Simulation summary

[r2SCAN+SOC] WNi7 (P-6m2), neutral point defect W_Ni (site 3 of 3), 24-atom cell (remark: doubtful: the average over energy may be far from the value at the Fermi level itself, and can even change the other way): N(E) within ~0.4 eV of E_F = 1.121 states/eV per atom
[r2SCAN meta-GGA] NbCoP (Pnma): N(E) within ~0.4 eV of E_F = 0.683 states/eV per atom
[r2SCAN meta-GGA] Hf4FeSi (P4/mcc), (101) surface, 8.2 Å film: N(E) within ~0.2 eV of E_F = 0.958 states/eV per atom
[HSE06 hybrid DFT] Ta3V3SiGe2 (P-62m): magnetic moment = 0.45 μB/atom
[r2SCAN meta-GGA] Ga4BP4Sb(11-20) surface (R3m), 7.6 Å film: mean nearest-neighbour (NN) spacing = 2.261 Å, height difference between the highest and lowest nuclei in the film = 7.054 Å, shortest interatomic distance = 1.960 Å
[HSE12s+SOC] CsHg (P-1): N(E) within ~0.4 eV of E_F = 0.638 states/eV per atom
[vdW-DF-C09] Au3In3Sb (R-3), point defect Sn_In, 1 in 12: N(E) within ~0.4 eV of E_F = 0.367 states/eV per atom
[r2SCAN meta-GGA] Ca2AsH (Cmcm), Bi substituting for Ca (12-fold site), 1 in 16: lattice constant a = 4.116 Å, length of lattice vector b = 12.58 Å, cell length c = 6.560 Å, ⟨d_NN⟩ (dopant site, 2-fold coordination) = 3.057 Å, volumetric strain based on volume per atom = 0.309 %
[HSE06 hybrid DFT] Cd2ZnS2Te(010) surface (Imm2), 4.2 Å film: calculated VBM–CBM gap = 2.16 eV
[DFT-LDA] Al5Ge (Cmmm): N(E) within ~0.4 eV of E_F = 0.401 states/eV per atom
[DFT (PBEsol)] CaHOAt(010) surface (C2/m), 8.3 Å film: IP = 5.62 eV
[r2SCAN+D3(BJ)-ATM] Y6ZnGeN8 (P-42m), neutral point defect V_N (next to 3 Y and 1 Zn), 32-atom cell (remark: doubtful: the cell isn't fully relaxed): M_tot per cell = 0.974 μB, max. atomic spin moment m_s = 0.053 μB
[r2SCAN+rVV10] CaNi4Sn6(001) surface (I-42m), 9.4 Å film: calculated VBM–CBM gap = 0.00 eV
[r2SCAN meta-GGA] Sr2Pd6Ga (C2/m): formation enthalpy = -0.62 eV atom⁻¹
[r2SCAN meta-GGA] MgHg2SSe2 (Cmc2_1): calculated VBM–CBM gap = 0.78 eV
[r2SCAN meta-GGA] SrP3 (C2/m), point defect As_P (site 2 of 4), 1 in 24: substitutional energy = 0.23 eV
[EV93] Ta4AlC3 (P6_3/mmc), point defect Mg_Ta (6-fold site), 4.17% Mg: N(E) within ~0.4 eV of E_F = 0.252 states/eV per atom
[r2SCAN+D3(BJ)] rock-salt CdO: atomic volume = 13.0 Å3/atom; vs experiment: volume 12.95 Å³/atom (diffraction)
[HSE06 hybrid DFT] ordered ZnS0.5Se0.5 (Pmm2), neutral point defect Li_i, 24-atom cell, from the pure elements (remark: doubtful: it includes the strain energy of another functional's geometry): formation energy = 1.49 eV
[r2SCAN+D4] Al3P2Sb (Imm2): calculated VBM–CBM gap = 1.00 eV
[SevenNet-l3i5 (machine-learned potential)] Rb2Sn2O3 (R-3m), neutral point defect V_Rb (site 2 of 2), 28-atom cell, from the pure elements: formation energy = 1.70 eV
[HSEsol] H3OBr (R3m): calculated VBM–CBM gap = 5.60 eV
[r2SCAN meta-GGA] Sc3Au2Cu(101) surface (P4/mmm), 6.3 Å film: N(E) within ~0.2 eV of E_F = 0.755 states/eV per atom
[HSE06 hybrid DFT] Sr2Ni2Sn2N(010) surface (C2/m), 4.2 Å film: calculated VBM–CBM gap = 0.00 eV